Simulation summary

formula; space group; system; experimental value; theory; remark; result
PtSe₂; -; sheet, in-plane uniaxial ε = -1.2%, ⊥ shortest lattice translation; -; DFT-PBE; doubtful: the k-points may have missed a band edge, or a crossing of bands; electron effective mass 0.29 m_e
Na₄TeO₅; P-1, no. 2; ε_biax = -2.4% in the (100) plane; -; DFT-PBE; -; "elastic strain energy 6.772 meV/atom; average in-plane stress (tensile positive) -3.431 GPa"
NdFe₃B₄; Pm, no. 6; -; -; DFT-PBE; -; "electronic density of states near the Fermi level (within about 0.2 eV) 0.869 states/eV per atom; spin polarization near EF 31.16 %; highest spin moment of any atom 2.780 μ_B"
In2AlSb2As; P3m1; -1.2% biaxial strain in the (0001) plane; -; DFT-r2SCAN; -; calculated bandgap 0.00 eV
ordered Hf₀.₅Zr₀.₅N; P-6m2, no. 187; -; -; r2SCAN+SOC; -; ΔHf -1.88 eV per atom
TiIrCoNi; Pmmm, no. 47; -; -; SevenNet-l3i5 (machine-learned potential); -; lowest q = 0 optical phonon frequency ν_opt (minus sign if imaginary) 83.61 1/cm
Fe₂Co₃Ni₃; P-4m2, no. 115; -; -; DFT (LDA); -; "spin polarization near EF -29.83 %; highest spin moment of any atom 2.567 μ_B"
HfVN₂; Pmmm, no. 47; -2.25% equibiaxial strain in (001), other strain components zero; -; DFT-PBE; doubtful; elastic strain energy 23.48 meV/atom
Mg₂SiGeO₆; R3, no. 146; +1.5% equibiaxial strain in (0001), other strain components zero; -; DFT (LDA); -; "elastic strain energy 6.591 meV/atom; average in-plane stress (tensile positive) 8.081 GPa"
KBiSn₂O₆; C2/m, no. 12; -; -; MACE-MPA-0 (machine-learned potential); -; compression modulus 76 GPa
PtZnGe₂; P-3m1, no. 164; -; -; SevenNet-0 (machine-learned potential); -; "second-order elastic constant C11 64.56 GPa; second-order elastic constant C12 61.27 GPa; second-order elastic constant C13 34.11 GPa; second-order elastic constant C33 179.8 GPa; second-order elastic constant C44 -6.98 GPa"
ScBiFe2O6; R3; -; -; DFT-HSE06; -; net magnetic moment μ 0.00 μ_B/atom
GeScSbS₄; R3m, no. 160; -; -; DFT (LDA); -; ΔHf -0.93 eV per atom
Mg₂AgCd; Fm-3m, no. 225; P = 2 GPa; -; revPBE+D3(BJ); -; "electronic density of states near the Fermi level (within about 0.2 eV) 0.252 states/eV per atom; Fermi-surface average of vF 13.11 10⁵ m/s"
Nb₆As₅P; C2, no. 5; ε_biax = +3% in the (001) plane; -; DFT-r2SCAN; -; "elastic strain energy 35.36 meV/atom; average in-plane stress (tensile positive) 10.16 GPa"
CsPbBr₂Cl; P4/mmm, no. 123; ε_biax = -1% in the (110) plane; -; DFT-PBE; -; atomic volume 41.1 Å³/atom
2H-WSe2; P63/mmc; -; WSe2 (P63/mmc): Young's modulus 258.6 GPa (monolayer); GFN1-xTB (tight binding); -; "G_VRH 40.06 GPa; VRH-averaged elastic modulus E 96.70 GPa; second-order elastic constant C11 183.2 GPa; second-order elastic constant C12 24.12 GPa; second-order elastic constant C13 11.92 GPa"
Ge₄Si₃; R3m, no. 160; ε_biax = -1.2% in the (0001) plane; -; BLYP; -; calculated Eg^dir 0.935 eV
Ga₃Al₂N₃As₂; R3m, no. 160; -; -; DFT (LDA); -; atomic volume 14.7 Å³/atom
CaCuP; P6₃/mmc, no. 194; ε_biax = +1% in the (0001) plane; -; DFT-PBEsol; doubtful; average in-plane stress (tensile positive) 2.335 GPa
CaBe2Ge2-type LaNi₂As₂; -; ε_biax = -2.4% in the (001) plane; unstrained LaNi2As2 (tetragonal CaBe2Ge2-type, P4/nmm): c = 9.47 Å (diffraction); DFT-PBE; -; "unit-cell parameter a 4.170 Å; unit-cell parameter c 9.745 Å; mass density 7.959 g/cm^3; mean nearest-neighbour (NN) spacing 2.565 Å; minimum distance from Ni to its nearest neighbors 2.395 Å; first-shell Ni bond distance (max.) 2.440 Å"
TaVN; P3m1, no. 156; -; -; DFT-PBE; -; atomic volume 12.2 Å³/atom
K2NiF4-type Ba₂PbO₄; -; P = 20 GPa; -; DFT-PBE; without LO-TO splitting; highest optical phonon frequency at Γ 733 1/cm
AuBr; -; sheet; -; DFT-PBE; doubtful; unit cell dimension b 6.254 Å
hexagonal-diamond Ge; P63/mmc; -; highest zone-centre phonon 299 cm⁻¹ (4-layer polytype, powder, Raman); DFT-PBE; without LO-TO splitting; highest optical phonon frequency at Γ 277 1/cm
ordered Sn₀.₂Si₀.₈C; I-4m2, no. 119; ε_biax = +1.5% in the (100) plane; -; DFT-PBE; -; atomic volume 11.8 Å³/atom
WO₃; Cmcm, no. 63; +3% shear, axes [001] and [100]; -; DFT-r2SCAN; without LO-TO splitting; highest optical phonon frequency at Γ 1009 1/cm
body-centered tetragonal In; -; -; bulk modulus 41.1 GPa (tetragonal, 298 K); DFT-PBE; -; compression modulus 36 GPa
In2O3; Pnma; -; -; DFT (LDA); -; ΔE (vs. Pbcn phase) 171.7 meV/atom
GaAlNP; Cm, no. 8; ε_biax = +1.6% in the (001) plane; -; DFT-r2SCAN; -; atomic volume 15.4 Å³/atom
Ba₂CaSn₃O₉; P-3m1, no. 164; fixed Ba₂CaTi₃O₉ cell; -; DFT-r2SCAN; doubtful; hole conductivity effective mass (directional harmonic mean) 0.982 m_e
HgGaSSe; -; sheet, strained -1% along both in-plane axes; -; DFT-PBE; -; "mean nearest-neighbour (NN) spacing 2.520 Å; vertical height h between the lowest and highest atoms 5.682 Å; minimum distance from Se to its nearest neighbors 2.861 Å; first-shell Se bond distance (max.) 2.861 Å"